[DFT (PBE)] NiFe4, (001) surface slab, ca. 7 Å thick, outermost iron exchanged for manganese: calculated E_gap = 0.00 eV
[DFT (PBE)] SnAgNa in P6_3/mmc, hexagonal: DOS within ~0.4 eV of EF = 0.385 states/eV per atom
[r2SCAN meta-GGA] VTaO5 in Pnma, orthorhombic, neutral point defect H_i, supercell of 28 atoms: largest displacement magnitude among host-lattice atoms = 0.024 Å
[r²SCAN+D3(BJ)] Cd3ZnTe3Se in R3m, rhombohedral: volume per atom = 31.3 Å3/atom
[PBE+D3] Al2PAs in R3m, (11-20) surface, 5.9 Å film (remark: doubtful: it includes the strain energy of another functional's geometry): γ_surf = 1.04 J/m^2
[DFT (PBE)] paramelaconite (Cu4O3): DOS within ~0.4 eV of EF = 0.446 states/eV per atom, spin polarisation near the Fermi level = 4.07 %, largest single-site spin moment (m_max) = 0.287 μ_B [measured: ordered moment = 0.46 μB (single crystal, for Cu, single-crystal neutron diffraction)]
[PET-MAD-S 1.6 (machine-learned potential)] Ga5As4Sb in Cm, monoclinic: min. optical phonon freq. at Γ (imag. as negative) = 62.96 cm^-1
[DFT (PBE)] Cd2STe in P3m1, trigonal, neutral point defect V_S, -0.75% biaxial strain in the (0001) plane of the ordered structure, 36-atom supercell: calculated largest gap near EF = 0.514 eV, calculated energy gap between occupied and unoccupied states = 0.514 eV
[AM05] Ga2InAs3 in I-4m2, tetragonal: volume per atom = 24.6 Å3/atom
[DFT (PBE)] MoTiP2(0 1 0) slab in Imm2, orthorhombic, 9.9 Å slab: mean NN distance = 2.431 Å, slab thickness between the outermost nuclei = 8.429 Å, minimum atomic pair distance r_min = 2.362 Å
[DFT-LDA] Pb4AgO4Cl in P4/n, tetragonal, two-dimensional crystal, 2-layer-thick film: E_vac − E_CBM = 3.34 eV
[PW91] Al2Sc2Bi3LaO12 in P-4, tetragonal (remark: doubtful: it includes the strain energy of another functional's geometry): formation energy = -2.55 eV per atom
[PBEsol+D3] GaAlN2 in R-3m, neutral Al vacancy, 32-atom cell, from the pure elements (remark: doubtful: it includes the strain energy of another functional's geometry): formation enthalpy = 7.81 eV
[AM05] Cd4ZnS4Te in I-4m2, tetragonal (remark: doubtful: the pseudopotential, basis or grid may have caused an error): conduction-band effective mass = 0.10 m0
[r2SCAN meta-GGA] WN, (10-10) surface slab, ca. 8 Å thick, outermost tungsten exchanged for tantalum: workfunction = 4.26 eV
[DFT-LDA] Ti3CN2 in P-3m1, (10-10) surface, 7.8 Å film (remark: doubtful: it includes the strain energy of another functional's geometry): γ_surf = 3.71 J/m^2
[PBE0@PBE] BiOBr, two-dimensional crystal: calculated E_gap = 4.05 eV
[DFT-LDA] NbYO4(0 0 1) slab in P2/c, monoclinic, 10.5 Å slab: E_vac − E_CBM = 3.83 eV
[r2SCAN meta-GGA] Pt8Ge3Si5 in Pm, neutral Si vacancy (site 1 of 4), 32-atom cell, from the pure elements: formation enthalpy = 0.94 eV
[PBE+D3(BJ)] 2H-LaBr2: volume per atom = 32.8 Å3/atom [measured: volume = 33.71 Å³/atom (diffraction)]
[r2SCAN meta-GGA] eta2-AlCu in C2/m, (010) surface, 8.0 Å film: γ_surf = 1.42 J/m^2
[vdW-DF2] GeSi9 in Cm, monoclinic, neutral point defect Ge_i, in the germanium-rich limit, using a cell of 30 atoms (remark: doubtful: it includes the strain energy of another functional's geometry): formation enthalpy = 5.86 eV
[DFT-LDA] Pt2SSe3 in Pm, monoclinic: DOS within ~0.4 eV of EF = 0.239 states/eV per atom
[r2SCAN meta-GGA] VZn3 in Pm-3m, In substituting for Zn, 1 in 24: substitution energy E_sub = 0.37 eV